r2SCAN+rVV10 run on Cd3SSeTe (space group #156), substitutional Bi impurity at the Te site, under -1.5% of biaxial strain in the (0001) plane (on the ordered crystal's own axes), 1 in 4 (remark: doubtful: the moment doesn't fit the electron count, so bands are partly filled on this k-mesh) finished: calculated E_gap (HOMO-LUMO) = 0.000 eV
DFT (r2SCAN) run on ordered Ge0.4Sn0.6 (space group #12), neutral Sn vacancy defect (next to 4 Sn), 30-atom cell, Sn-rich finished: energy of formation = 1.55 eV
PET-MAD-S 1.6 (machine-learned potential) run on GaAl5P5As (space group #8) finished: incompressibility = 77 GPa
DFT (PBE) run on Pt4NiSi5 (space group #156), substitutional Au impurity at the Pt site (site 2 of 4), 1 in 12 finished: mean density of states in a window of roughly ±0.4 eV centred on EF = 0.346 states/eV per atom
DFT (PBE) run on BaHfTe3 (space group #62), (100) surface, 8.0 Å film finished: VBM depth below vacuum = 5.36 eV
SevenNet-0 (machine-learned potential) run on epsilon-FeSi-type NiSi finished: cell volume per atom = 11.5 Å³ per atom; vs experimental value: NiSi (Pnma): volume 12.10 Å³/atom (diffraction)
DFT (PBE) run on SnGeTe3Se, sheet finished: mean density of states in a window of roughly ±0.4 eV centred on EF = 0.620 states/eV per atom
DFT (r2SCAN) run on TaNb2C3 (space group #139), neutral C vacancy defect (next to 5 Nb and 1 Ta), 30-atom cell finished: mean radial displacement of the defect's first coordination shell (positive outward) = 0.110 Å, largest atomic shift in the host crystal = 0.136 Å
PBE+D4 run on Au4Ag (space group R-3m) finished: mean density of states in a window of roughly ±0.2 eV centred on EF = 0.285 states/eV per atom
rev-vdW-DF2 run on Pd3Zn (space group #194), neutral Pd vacancy defect, 24-atom cell (remark: doubtful) finished: mean density of states in a window of roughly ±0.4 eV centred on EF = 0.787 states/eV per atom
DFT (PBEsol) run on Cs2SnI6 double perovskite, (111) surface, 20.0 Å film finished: surface energy γ = 0.06 J/m2
DFT (PBEsol) run on Ba2FeTaO6 (space group #123) finished: incompressibility = 146 GPa
optB88-vdW run on TiW (space group #65), (010) surface, 11.4 Å film finished: calculated bandgap energy = 0.00 eV
DFT (PBEsol) run on IrPtSi2 (space group P21/m) finished: mean density of states in a window of roughly ±0.4 eV centred on EF = 0.164 states/eV per atom
DFT (r2SCAN) run on InGe29Si6 (space group P31m) finished: unit cell dimension a = 6.878 Å, c lattice constant = 19.80 Å
DFT (PBEsol) run on InBPAs (space group #156), (11-20) surface, 7.4 Å film finished: surface energy γ = 0.32 J/m2